With r2SCAN+U, we obtain for gamma-MnO(OH) in P21/c a B_0 of 109 GPa. As measured, it has a bulk modulus of 91 GPa (powder, high-pressure X-ray diffraction to 10.1 GPa).
With DFT-r2SCAN, we obtain for RbKBa5MgFe4W2O19 in P3m1 a B_0 of 103 GPa.
With DFT-r2SCAN, we obtain for tetragonal FeAlGe in P4/nmm, no. 129 a B_0 of 89 GPa.
Calculations on B2O3 in I213 with r2SCAN+rVV10 yield a B_0 of 1 GPa. In experiments on B2O3 (amorphous), the bulk modulus is 12.83 GPa (adiabatic, from measured elastic constants, Brillouin scattering).
Calculations on orthorhombic Ca3CuNi2N3 in Cccm, no. 66 with DFT-PBEsol yield a B_0 of 111 GPa.
With DFT-r2SCAN, we obtain for orthorhombic NaFeGe in Pmmn, no. 59 a B_0 of 39 GPa.
Calculations on Sc4C3 in I-43d with DFT-r2SCAN yield a B_0 of 118 GPa. As measured, Sc4C3 (I-43d) has a bulk modulus of 157 GPa.
Calculations on orthorhombic Nb2Fe in Cmmm, no. 65 with DFT-r2SCAN yield a B_0 of 163 GPa.
Calculations on cubic MnCuGe in F-43m, no. 216 with DFT-r2SCAN yield a B_0 of 103 GPa.
With DFT-r2SCAN, we obtain for tetragonal YPdPt4Al2 in I4/mmm, no. 139 a B_0 of 181 GPa.
Calculations on tetragonal YMn2Cm2O4NCl2 in P-4m2, no. 115 with DFT-r2SCAN yield a B_0 of 65 GPa.
With DFT-r2SCAN, we obtain for Rh5Ge3 in Pbam a B_0 of 183 GPa.
With r2SCAN+U+rVV10, we obtain for triclinic Fe3O3(PO4)·3H2O in P1, no. 1 a B_0 of 62 GPa.
Calculations on hexagonal Zr3Os3Si2B in P-62m, no. 189 with DFT-r2SCAN yield a B_0 of 228 GPa.
Calculations on cubic Sc4CoRu7Sb4 in P-43m, no. 215 with DFT-r2SCAN yield a B_0 of 189 GPa.
Calculations on NaCuVF7 in C2/c with r2SCAN+U yield a B_0 of 50 GPa.